{"formula": "Ni5Pd3Au6Al2", "sg": "C2", "xc": "GGA-PBEsol", "average volume per atom [Å^3/atom]": 14.0}
{"formula": "HfPd2Au6(0 0 1) slab", "sg": "C2/m", "case": "12.3 Å slab", "xc": "GGA-PBEsol", "near-Fermi-level density of states (DOS, window half-width ≈ 0.2 eV) [states/eV per atom]": 0.359}
{"formula": "Hf2Rh", "sg": "Fd-3m", "xc": "GGA-PBEsol", "enthalpy of formation [eV per atom]": -0.58, "measured": "formation enthalpy -201 kJ/mol (give or take 0.016)"}
{"formula": "CeNi2As2", "sg": "P4/nmm", "case": "(100) surface, 8.3 Å film", "xc": "optPBE-vdW", "vacuum work function [eV]": 4.21}
{"formula": "CaBiO3", "sg": "R3", "case": "Na(Ca) (site 2 of 2), dopant: Na, 25%", "xc": "DD-RSH-CAM", "calculated widest band gap in the vicinity of the Fermi level [eV]": 1.618, "calculated energy separation between the highest filled and lowest empty states [eV]": 0.000}
{"formula": "SrBi2O4", "sg": "R-3m", "case": "sheet, 1-layer-thick film", "xc": "HSE06+D3", "calculated smallest direct gap [eV]": 4.434, "directionally averaged hole effective mass (harmonic mean) [mₑ]": 0.744}
{"formula": "KHI2(1 0 0) slab", "sg": "I4/mcm", "case": "3.9 Å slab", "xc": "LDA", "calculated smallest direct gap [eV]": 4.483}
{"formula": "Pb2Sn4S3Se3", "sg": "P2/m", "case": "(110) surface, 7.2 Å film", "xc": "HSE", "ionisation energy [eV]": 5.16}